Computed values

In₄BPAs₄ (Imm2) by GFN1-xTB (tight binding) (remark: without LO-TO splitting) -> highest Γ-point phonon frequency 498 cm⁻¹
MgZnGeS₄ (I4̄) by GGA-PBEsol -> εs 9
TaNbRu (I4mm) by HISS -> bulk modulus B0 260 GPa
SnS (Cmc2₁), -4.5% biaxial strain parallel to (001) by r2SCANh -> calculated Eg (direct) 1.938 eV; vs measured: unstrained SnS (alpha-SnS, orthorhombic Pnma): smallest direct gap = 1.39 eV (single crystal, 27 K, spectroscopic ellipsometry)
Sr₃PdAs₄ (Immm) by HSE06 (remark: without LO-TO splitting) -> highest Γ-point phonon frequency 248 cm⁻¹
ordered In₀.₂Al₀.₈P₀.₄Sb₀.₆ (Cm) by LDA -> mh* (harmonic average over directions) 0.329 m0
CaSn₃PbS₅ (Imm2) by GGA-PBEsol -> formation energy from the elements -0.8 eV/atom
Ti₂TaMo₂ (R3̄m) by MS0 -> average DOS within approximately ±0.2 eV of the Fermi level 1.096 states/eV per atom
CuGa₃P₂Se₂ (P4̄m2) by GGA-PBEsol -> softest optical mode frequency at q = 0 (negative if unstable) 56.82 cm⁻¹
Pt3RhCu2Al6 (I4mm), +2% biaxial strain in the (001) plane by GGA-PBEsol -> softest optical mode frequency at q = 0 (negative if unstable) 20.44 cm⁻¹
ordered Ba₀.₅Sr₀.₅WO₄ (I4̄) by PBE0 -> calculated Eg 6.8 eV
ordered In₀.₇₅Al₀.₂₅As₀.₅P₀.₅ (Pmm2) by GGA-PBEsol -> mean atomic volume 25 A^3/atom
InAl2N3 (P3m1), at 1.5 GPa by LDA -> calculated Eg 1.3 eV
SrPtGa₂Si (I4mm) by GGA-PBEsol -> formation energy from the elements -0.7 eV/atom
SrBrI (P4/nmm) by GGA-PBEsol -> mean atomic volume 33 A^3/atom
ordered Mg₀.₂₅Zn₀.₂₅Cd₀.₅Te (Cm), +3% biaxial strain parallel to (010), zero out-of-plane strain by GGA-PBEsol (remark: without LO-TO splitting) -> highest Γ-point phonon frequency 237 cm⁻¹
Nb₄VC₂N₃ (P6̄m2) by HSE06 -> average DOS within approximately ±0.2 eV of the Fermi level 0.362 states/eV per atom
SrPdCuGe₂ (I4̄m2), at p = 4 GPa by HSE06 -> average DOS within approximately ±0.2 eV of the Fermi level 0.345 states/eV per atom
ordered Cd₀.₂₅Hg₀.₅Zn₀.₂₅Te₀.₇₅S₀.₂₅ (Cm) by rev-vdW-DF2 -> formation energy from the elements -0.3 eV/atom
YRhAuCd (Pmmm) by HSE06 -> calculated Eg 0.0 eV
ZnAlAsS (R3m), -1.2% biaxial strain parallel to (0001) by r²SCAN -> strain energy 3.327 meV atom⁻¹, mean in-plane stress σ∥ (positive = tensile) -2.060 GPa
Si₃CSn₂ (Imm2), -0.75% biaxial strain parallel to (100) by r²SCAN (remark: without LO-TO splitting) -> highest Γ-point phonon frequency 533 cm⁻¹
K₂TlIn₃Br₆ (C2) by HSE06 (remark: doubtful: it includes the strain energy of another functional's geometry) -> enthalpy of mixing ΔH_mix from the Immm end members KTl₂Br₃ and KIn₂Br₃ 0.037 meV atom⁻¹
rhombohedral Al4C3 (R-3m) by PET-OMAD-S (machine-learned potential) -> mean atomic volume 11 A^3/atom; vs measured: volume = 11.42 Å³/atom (diffraction)